We ran DFT (LDA) on Pb4SnSSe4(100) surface (space group No. 87) (19.1 Å film) (remark: doubtful: it includes the strain energy of another functional's geometry) and found that its surface energy per unit area is 0.44 J m-2.
When YNi2SiP(100) surface (space group No. 107) (3.9 Å film) is calculated with DFT-r2SCAN, the DOS near EF (about ±0.2 eV) is 0.475 states/eV per atom.
We ran DFT-PBEsol on vanadium at the Si position in Na2CdSiSe4 (space group No. 82) (1 in 4) and found that its M_tot per cell is 0.999 Bohr magnetons and its largest atomic spin magnetic moment is 0.963 Bohr magnetons.
When Cu3Au-type MgPt3(111) surface (9.0 Å film) is calculated with DFT-r2SCAN, the surface energy per unit area is 1.63 J m-2.
We ran DFT-PBEsol on ZrCo2Al(110) surface (space group No. 225) (10.6 Å film) and found that its surface energy per unit area is 2.09 J m-2.
We ran HISS on AgGaTe2(010) surface (space group No. 14) (12.2 Å film) and found that its calculated direct band gap is 2.208 eV. Measurements on bulk AgGaTe2 (I-42d) find a band gap of 1.32 eV.
When P at the S position (P(S)) (next to 3 W) in W3VS6Se2 (space group No. 44) (1 in 12) is calculated with rVV10, the DOS near EF (about ±0.4 eV) is 0.474 states/eV per atom.
We ran DFT-PBEsol on Y2NiZn (space group Fm-3m) and found that its Poisson's ratio (Voigt–Reuss–Hill average) is 0.300.
When Rb substituting for Na in Na2CdBr4 (space group Cmmm) (1 in 8) is calculated with DFT-r2SCAN, the calculated largest energy gap near the Fermi level is 3.757 eV and the calculated energy separation between the highest filled and lowest empty states is 3.757 eV.
We ran DFT-r2SCAN on a (11-20) film of Gd2O3 (about 7 Å thick) and found that its CBM depth below vacuum is 1.36 eV.
We ran DFT-PBEsol on HfZr2Sc3CoBi2 (space group No. 38) and found that its DOS near EF (about ±0.4 eV) is 0.903 states/eV per atom and its mixing energy relative to Hf4Zr2CoBi2 and Zr2Sc4CoBi2 in the Amm2 structure is 40.97 meV/atom.
When Sc5NO5 (space group No. 12) is calculated with DFT-r2SCAN, the calculated electronic band gap is 0.00 eV.
When AgAl (space group Fd-3m) is calculated with rMS-RPBEl, the DOS near EF (about ±0.4 eV) is 0.345 states/eV per atom.
We ran HSEsol on NbNi2Al (space group No. 194) and found that its DOS near EF (about ±0.4 eV) is 0.376 states/eV per atom.
We ran HISS on 1T-PdSe2(11-20) surface (3.8 Å film) (remark: doubtful) and found that its calculated direct band gap is 0.687 eV.
When Rb2NaNiF6(110) surface (space group No. 225) (5.9 Å film) is calculated with DFT-r2SCAN (remark: doubtful: the reference from which the result counts may be unsound), the surface energy per unit area is 0.31 J m-2.